DFT results

* rhombohedral NiPt (No. 166), (0001) biaxial strain, ε∥ = +2%, ε⊥ = 0: DFT (PBE) density of states within about 0.2 eV of the Fermi level 1.519 states/eV per atom, mean Fermi velocity 3.116 10⁵ m/s, spin polarisation near the Fermi level -67.34 %, largest spin moment on one atom 0.801 μB, mean in-plane stress, positive in tension 9.078 GPa; vs measured: unstrained Ni0.5Pt0.5 (alloy, Fm-3m): ordered moment 0.28 μB (for Ni, magnetic diffuse neutron scattering)
* CuGaCd (Pmmm): DFT-LDA density of states within about 0.2 eV of the Fermi level 0.317 states/eV per atom, mean Fermi velocity 10.41 10⁵ m/s
* B2 cobalt monoaluminide, +1% (110) biaxial strain: DFT (PBEsol) density of states within about 0.2 eV of the Fermi level 0.465 states/eV per atom, mean Fermi velocity 3.030 10⁵ m/s
* WTaS3Se (P3m1): r2SCAN meta-GGA density of states within about 0.2 eV of the Fermi level 0.405 states/eV per atom
* trigonal CoAg2Al (No. 156), at a pressure of 10 GPa: DFT (PBE) density of states within about 0.2 eV of the Fermi level 0.592 states/eV per atom, mean Fermi velocity 4.225 10⁵ m/s, spin polarisation near the Fermi level -28.02 %, largest spin moment on one atom 0.935 μB
* orthorhombic titanium monosilicide (No. 65), +1.12% shear deformation between [010] and [001]: DFT-LDA density of states within about 0.2 eV of the Fermi level 0.540 states/eV per atom, mean Fermi velocity 4.535 10⁵ m/s, energy relative to the unstrained cell 0.001 meV/atom, shear stress 0.054 GPa
* alpha-Bi2Pd (No. 12), P-1 before relaxation: DFT (PBE) density of states within about 0.2 eV of the Fermi level 0.366 states/eV per atom
* monoclinic TaVH (No. 8), (001) biaxial strain, ε∥ = -3%, ε⊥ = 0: DFT (PBEsol) density of states within about 0.2 eV of the Fermi level 0.576 states/eV per atom, mean Fermi velocity 4.709 10⁵ m/s, energy relative to the unstrained cell 31.80 meV/atom, mean in-plane stress, positive in tension -16.03 GPa
* WZrS2Te2 (P-6m2): DFT (PBE) density of states within about 0.2 eV of the Fermi level 0.515 states/eV per atom
* rhombohedral SnCdTe2 (No. 166), +3.38% shear deformation between [0001] and [11-20]: DFT (PBEsol) density of states within about 0.2 eV of the Fermi level 0.271 states/eV per atom, mean Fermi velocity 6.557 10⁵ m/s, energy relative to the unstrained cell 2.680 meV/atom, shear stress 0.883 GPa
* tetragonal Sr2TiTaO6 (No. 123), -0.75% (001) biaxial strain: DFT (PBEsol) density of states within about 0.2 eV of the Fermi level 0.197 states/eV per atom, energy relative to the unstrained cell 2.107 meV/atom, mean in-plane stress, positive in tension -3.369 GPa
* RhSi (P21/c), -1.5% biaxial strain in the (100) plane, other dimensions held: DFT (PBE) (remark: doubtful) density of states within about 0.2 eV of the Fermi level 0.078 states/eV per atom, energy relative to the unstrained cell 9.790 meV/atom